## HoB2 (P6/mmm)
revPBE+D3 results
lattice constant a: 3.243 Å
lattice constant c: 3.799 Å
measured: a = 3.281 Å (AlB2 type)

## Ag5IO6 (R-3c)
HSEsol results
lattice constant a: 5.849 Å
lattice constant c: 32.183 Å
measured: a = 5.937, c = 32.147 Å (diffraction)

## C15 NdPt<sub>2</sub>
optB88-vdW results
lattice constant a: 7.806 Å
measured: a = 7.694 Å (C15 Cu2Mg type)

## layered CoLiO2
LAK results
lattice constant a: 2.842 Å
lattice constant c: 14.102 Å
measured: a = 2.814, c = 14.052 Å (α-NaFeO2 type)

## Hg<sub>3</sub>AsS<sub>4</sub>Br (P6<sub>3</sub>mc, #186)
GGA-PBE results
lattice constant a: 7.565 Å
lattice constant c: 10.280 Å
measured: a = 7.43, c = 9.364 Å (hexagonal)

## WMnO4 (#13)
GGA-PBEsol results
lattice constant a: 4.709 Å
lattice constant b: 5.699 Å
lattice constant c: 4.967 Å
cell angle β: 91.03 degrees
measured: a = 4.824, b = 5.75, c = 4.99 Å (on the paper's own axes)

## monazite-type SrSeO<sub>4</sub>
r2SCANh results
lattice constant a: 6.861 Å
lattice constant b: 7.339 Å
lattice constant c: 8.644 Å
cell angle β: 127.01 degrees
measured: b = 7.34 Å (single crystal, single-crystal X-ray diffraction, on the paper's own axes)

## AlB2-type TaB<sub>2</sub> (P6/mmm, #191)
SCAN results
lattice constant a: 3.071 Å
lattice constant c: 3.316 Å
measured: a = 3.09, c = 3.24 Å (C32)

## alpha-FeP<sub>4</sub>
r2SCAN meta-GGA results
lattice constant a: 4.613 Å
lattice constant b: 13.634 Å
lattice constant c: 6.994 Å
cell angle β: 101.55 degrees

## ZrI<sub>3</sub> (Pmmn, #59)
vdW-DF2 results
lattice constant a: 6.882 Å
lattice constant b: 13.136 Å
lattice constant c: 7.595 Å
measured: a = 6.679, b = 12.594, c = 7.292 Å (293 K, diffraction, on the paper's own axes)

## greenockite (CdS)
PBE0 results
lattice constant a: 4.167 Å
lattice constant c: 6.768 Å
measured: a = 5.83 Å

## beta-LiGaO<sub>2</sub>
r2SCAN+D3 results
lattice constant a: 5.374 Å
lattice constant b: 6.317 Å
lattice constant c: 4.980 Å
measured: a = 5.402, b = 6.372, c = 5.007 Å (orthorhombic wurtzite-like, 300 K, Pna21 setting, on the paper's own axes)